According to HSE06, WV (space group Fd-3m) (remark: doubtful: it includes the strain energy of another functional's geometry) has a formation energy from the elements of -0.07 eV/atom. At the r2SCAN level, Cs2Cd2SPo2 (space group C2/m) (uniaxial [001] strain of +1%) (remark: without LO-TO splitting) shows a highest phonon wavenumber at q = 0 (without LO–TO splitting) of 312 cm⁻¹. According to MACE-MPA-0 (machine-learned potential), Sr2IrAuC (space group P4/mmm) has a bulk modulus of 62 GPa. According to r2SCAN, ScInGa2N4 (space group P2/m) has a calculated bandgap of 1.26 eV. At the SOGGA11 level, NiAlP (space group F-43m) (remark: without LO-TO splitting) shows a highest phonon wavenumber at q = 0 (without LO–TO splitting) of 280 cm⁻¹. At the AM05 level, Cr2MoMn (space group R-3m) (remark: doubtful: it includes the strain energy of another functional's geometry) shows a formation energy from the elements of 0.10 eV/atom. At the PBEsol level, SnSi5 (space group P3m1) shows a lowest zone-centre optic mode frequency (negative when imaginary) of 64.71 cm⁻¹, an orientation-averaged phonon thermal conductivity at 300 K of 37.89 W/mK, a lattice thermal conductivity κ⊥ (normal to c) at 300 K of 46.21 W/mK, a κL,c(300 K) of 21.25 W/mK and an orientation-averaged phonon thermal conductivity at 300 K for isotopically pure material of 41.28 W/mK. At the PBEsol level, Mn2CdHgS3Se (space group Pm) (remark: not the ground state) shows a formation energy from the elements of -0.39 eV/atom. According to PBEsol, Ba2AlTe4 (space group P21/m) has a formation energy from the elements of -1.19 eV/atom. According to PET-MAD-S 1.6 (machine-learned potential), Sr2PtO4 (space group Imma) has a lowest zone-centre optic mode frequency (negative when imaginary) of 60.64 cm⁻¹. At the r2SCAN level, FeNi7 (space group Fm-3m) shows a lowest zone-centre optic mode frequency (negative when imaginary) of 150.0 cm⁻¹. At the HSE06 level, K2ThCl4IBr (space group Cm) shows a calculated Eg (direct) of 5.509 eV. At the N12 level, Cs2Mg2AsSb (space group P4mm) shows a θD^el of 169.6 K. According to AM05, In2SnSTe2 (space group P3m1) (lattice fixed to that of In2GeSTe2) has a DOS near EF (about ±0.2 eV) of 0.500 states/eV per atom. At the PBEsol level, LiYAuAl (space group F-43m) shows an atomic volume of 18.0 A^3/atom. At the HSE06 level, CdAl4P4Te (space group R3m) (uniaxial [11-20] strain of -2%) shows a calculated bandgap of 0.64 eV. According to HSE06+D3(BJ), TaPt2Se2S3Te (space group Cm) has an atomic volume of 19.7 A^3/atom. At the SevenNet-l3i5 (machine-learned potential) level, CsRbPdCl4 (space group Pmmm) shows a formation energy from the elements of -1.44 eV/atom. At the HSE06+BSE level, ordered Mg0.75Zn0.25O (space group Pm-3m) (ε_biax = +2% in the (001) plane, all other strains zero) shows a refractive index n at 589 nm with electron-hole interaction of 1.894. According to rVV10, 1T-NbTe2 (remark: without LO-TO splitting) has a highest phonon wavenumber at q = 0 (without LO–TO splitting) of 244 cm⁻¹. When NbTe2 (monoclinic distorted 1T, C2/m) is measured, the highest zone-centre phonon is 254.1 cm⁻¹ (Raman spectroscopy). At the PBEsol level, CaCu4Tl (space group F-43m) shows an atomic volume of 15.4 A^3/atom. At the r2SCAN level, Rb2TeSOF4 (space group Cm) (remark: without LO-TO splitting) shows a highest phonon wavenumber at q = 0 (without LO–TO splitting) of 812 cm⁻¹. At the r2SCAN level, Sc2Te2Se (space group Cc) (applied [010]–[001] shear of +3%) shows a lowest zone-centre optic mode frequency (negative when imaginary) of 59.92 cm⁻¹. According to r2SCAN, LuMo5 (space group P4/mmm) (uniaxial ε_[100] = +1%, ε⊥ = 0) has a lowest zone-centre optic mode frequency (negative when imaginary) of 62.86 cm⁻¹.